DFT results

Ge1 S1 Se1 [No. 186]
functional: r2SCAN+rVV10
shear modulus (Hill average): 24.96 GPa
Young's modulus (Hill average): 61.75 GPa
elastic constant C11: 149.9 GPa
elastic constant C12: 43.30 GPa
elastic constant C13: 11.40 GPa
elastic constant C33: 30.37 GPa

As2 In5 P2 Sb1 [No. 5]
functional: DFT-PBEsol
shear modulus (Hill average): 26.71 GPa
Young's modulus (Hill average): 69.10 GPa
Poisson's ratio (Hill average): 0.294
Vickers hardness (empirical estimate): 4.032 GPa
longitudinal speed of sound in a polycrystal: 4.137 km/s
transverse speed of sound in a polycrystal: 2.236 km/s

ZnTe [R3m]
functional: DFT-PBEsol
shear modulus (Hill average): 23.87 GPa
Young's modulus (Hill average): 61.80 GPa
elastic constant C11: 84.72 GPa
elastic constant C12: 36.74 GPa
elastic constant C13: 27.62 GPa
expt.: ZnTe (F-43m): shear modulus 23.4 GPa; ZnTe (zincblende, F-43m): Young's modulus 64 GPa (isotropic polycrystal average)

Cr1 Mo2 N1 Ni1 [No. 123]
functional: MACE-MPA-0 (machine-learned potential)
shear modulus (Hill average): 77.69 GPa
Young's modulus (Hill average): 211.7 GPa
elastic constant C11: 502.7 GPa
elastic constant C12: 158.2 GPa
elastic constant C13: 155.0 GPa
elastic constant C33: 382.5 GPa

Ba1 O6 Ru1 Ti1 [No. 163]
functional: SevenNet-0 (machine-learned potential)
shear modulus (Hill average): 23.49 GPa
Young's modulus (Hill average): 63.78 GPa
highest zone-centre vibration of the computed cell: 654.0 cm⁻¹
energy relative to the P312 order: -0.271 meV/atom
Poisson's ratio (Hill average): 0.358
longitudinal speed of sound in a polycrystal: 4.778 km/s

Ag2 Mg2 Sr1 [No. 139], on the lattice of SrMg2Zn2
functional: PET-OMat-S (machine-learned potential)
shear modulus (Hill average): 13.21 GPa
Young's modulus (Hill average): 35.93 GPa
elastic constant C11: 48.11 GPa
elastic constant C12: 41.02 GPa
elastic constant C13: 36.22 GPa
elastic constant C33: 63.71 GPa

Ba4 Sr1 Te5 [No. 166]
functional: PET-MAD-S 1.6 (machine-learned potential)
shear modulus (Hill average): 18.71 GPa
Young's modulus (Hill average): 46.78 GPa
elastic constant C11: 54.86 GPa
elastic constant C12: 16.19 GPa
elastic constant C13: 22.65 GPa
elastic constant C33: 48.22 GPa

Al7 As3 P2 Sb2 [No. 160]
functional: PET-MAD-S 1.6+D3(BJ) (machine-learned potential)
shear modulus (Hill average): 36.99 GPa
Young's modulus (Hill average): 93.65 GPa
elastic constant C11: 120.2 GPa
elastic constant C12: 41.92 GPa
elastic constant C13: 34.46 GPa
elastic constant C33: 138.1 GPa

Ti4NbMoNi2 [P4/mmm]
functional: SevenNet-l3i5 (machine-learned potential)
shear modulus (Hill average): 24.02 GPa
Young's modulus (Hill average): 68.52 GPa
elastic constant C11: 202.8 GPa
elastic constant C12: 135.3 GPa
elastic constant C13: 147.3 GPa
elastic constant C33: 152.3 GPa

Al4 Co1 Ni1 W2 [No. 123]
functional: MACE-MPA-0 (machine-learned potential)
shear modulus (Hill average): 65.76 GPa
Young's modulus (Hill average): 177.1 GPa
elastic constant C11: 275.5 GPa
elastic constant C12: 184.1 GPa
elastic constant C13: 164.3 GPa
elastic constant C33: 200.4 GPa

As1 F5 Mg1 [No. 71]
functional: AM05
remark: doubtful: the cell is unstable against strain in DFT
shear modulus (Hill average): 32.69 GPa
Young's modulus (Hill average): 82.92 GPa
Poisson's ratio (Hill average): 0.268
longitudinal speed of sound in a polycrystal: 5.448 km/s
transverse speed of sound in a polycrystal: 3.066 km/s
elastic Debye temperature: 429.2 K

Al1 Cd1 Zr2 [No. 123]
functional: SevenNet-l3i5 (machine-learned potential)
shear modulus (Hill average): 31.58 GPa
Young's modulus (Hill average): 84.90 GPa
elastic constant C11: 136.2 GPa
elastic constant C12: 70.97 GPa
elastic constant C13: 77.82 GPa
elastic constant C33: 99.91 GPa

Pb1 S1 Se1 Zn1 [No. 160]
functional: PET-OMAD-S (machine-learned potential)
remark: doubtful: the cell is unstable against strain in DFT
shear modulus (Hill average): 19.48 GPa
Young's modulus (Hill average): 53.19 GPa
elastic constant C11: 85.85 GPa
elastic constant C12: 58.15 GPa
elastic constant C13: 51.61 GPa
elastic constant C33: 98.30 GPa

Cu1 Ni3 [No. 59]
functional: EAM (force field)
shear modulus (Hill average): 71.36 GPa
Young's modulus (Hill average): 184.6 GPa
Poisson's ratio (Hill average): 0.293
longitudinal speed of sound in a polycrystal: 5.256 km/s
transverse speed of sound in a polycrystal: 2.842 km/s
elastic Debye temperature: 421.3 K

Hf3 Sn1 [No. 223]
functional: PET-OMat-S (machine-learned potential)
shear modulus (Hill average): 33.04 GPa
Young's modulus (Hill average): 89.71 GPa
elastic constant C11: 176.7 GPa
elastic constant C12: 69.31 GPa
elastic constant C44: 23.61 GPa
Poisson's ratio (Hill average): 0.358

Ba2 Nb1 O6 Sn1 [No. 123]
functional: SevenNet-l3i5 (machine-learned potential)
shear modulus (Hill average): 72.71 GPa
Young's modulus (Hill average): 179.7 GPa
elastic constant C11: 210.5 GPa
elastic constant C12: 70.57 GPa
elastic constant C13: 53.71 GPa
elastic constant C33: 242.1 GPa